Computed values

- Cd3Zn3S5Se in P3m1: DFT-PBEsol bulk modulus 66 GPa
- marcasite-type iron diselenide: DFT-PBEsol bulk modulus 139 GPa; vs observed: bulk modulus = 114.1 GPa (marcasite-type orthorhombic, single crystal, 300 K, single-crystal X-ray microdiffraction in diamond anvil cell)
- SnNbS₄ in P3̄m1: PBE+D3(BJ) bulk modulus 43 GPa
- WS2 in P63/mmc, on the lattice of WSe2: rev-vdW-DF2 bulk modulus 26 GPa; vs observed: unstrained WS2 (P63/mmc): bulk modulus = 61 GPa
- lithium indium ditelluride in P4̄m2: PET-OMat-S (machine-learned potential) bulk modulus 26 GPa
- ordered Ba₀.₅Ca₀.₅ZrO₃ in P4/mmm, constrained to the BaSrZr₂O₆ lattice: PET-OMat-S+D3(BJ) (machine-learned potential) bulk modulus 148 GPa
- B20 cobalt monosilicide in P2₁3: DFT-PBEsol bulk modulus 241 GPa; vs observed: bulk modulus = 207 GPa
- Ga₂Ru in Fddd, constrained to the RuAl₂ lattice: DFT-PBEsol bulk modulus 191 GPa
- LiAuO in I4/mmm: DFT-PBE bulk modulus 68 GPa
- In2Ga4ScAlS12 in P1: MACE-MPA-0 (machine-learned potential) (remark: doubtful: it relaxed to a cell whose proportions differ from the given one's by over 8%) bulk modulus 30 GPa
- WKN₂F in P4/mmm: PET-MAD-S 1.6 (machine-learned potential) bulk modulus 157 GPa
- hcp indium metal: DFT-PBE bulk modulus 33 GPa; vs observed: In (tetragonal, I4/mmm): bulk modulus = 41.1 GPa (298 K)
- platinum: DFT-PBE bulk modulus 256 GPa; vs observed: bulk modulus = 278.3 GPa (298 K, isothermal)
- Ru₄CSi₃ in R3: DFT-PBEsol bulk modulus 228 GPa
- ordered Sn₀.₅Ge₀.₂₅Si₀.₂₅ in P4̄m2: DFT-PBEsol bulk modulus 57 GPa
- ordered Sr₀.₅Ca₀.₅TaO₃ in P4/mmm: DFT-PBE bulk modulus 185 GPa
- ordered In₀.₅Ga₀.₅As₀.₂₅Sb₀.₇₅ in Pmm2: PET-OMat-S (machine-learned potential) bulk modulus 42 GPa
- cubic perovskite magnesium metatitanate: MACE-MPA-0+D3(BJ) (machine-learned potential) bulk modulus 174 GPa; vs observed: MgTiO3 (R-3): bulk modulus = 161 GPa (single crystal, high-pressure single-crystal X-ray diffraction)
- AlGa₂As₃ in P3m1: PET-MAD-S 1.6 (machine-learned potential) bulk modulus 65 GPa
- Bi₅AsSe₃Te₃ in P3m1: r2SCAN+rVV10 bulk modulus 36 GPa
- ordered In₀.₆Al₀.₄As₀.₈Sb₀.₂ in Cm: PET-OMAD-S (machine-learned potential) bulk modulus 55 GPa
- Pt₃V in Pm3̄m: DFT-r2SCAN bulk modulus 251 GPa
- rubidium germanium triiodide in Pm3̄m: RPBE bulk modulus 15 GPa
- FeNi5 in P-3m1: EAM (force field) bulk modulus 200 GPa
- Hg₃S₂Se in Imm2, constrained to the Cd₃S₂Se lattice: PET-OMat-S (machine-learned potential) bulk modulus 54 GPa
- VO2 in Fm-3m: DFT-r2SCAN bulk modulus 274 GPa; vs observed: VO2 (monoclinic M1, P21/c): bulk modulus = 194 GPa (single crystal, 300 K, single-crystal XRD equation of state)
- awaruite (FeNi₃): vdW-DF-C09 bulk modulus 223 GPa
- Al₂Nb₃Hf₃C₄ in P3m1: SevenNet-l3i5 (machine-learned potential) bulk modulus 175 GPa
- GaInNSb in Pmm2: SevenNet-0 (machine-learned potential) (remark: doubtful: it relaxed to a cell whose proportions differ from the given one's by over 8%) bulk modulus 34 GPa
- YSmO₂F₂ in R3m: SevenNet-0 (machine-learned potential) bulk modulus 119 GPa
- Ba3CaMg2B3O9F3 in R3: SevenNet-0 (machine-learned potential) bulk modulus 74 GPa
- rock-salt germanium monoselenide in Fm3̄m: rev-vdW-DF2 bulk modulus 60 GPa; vs observed: GeSe (Pnma): bulk modulus = 37.9 GPa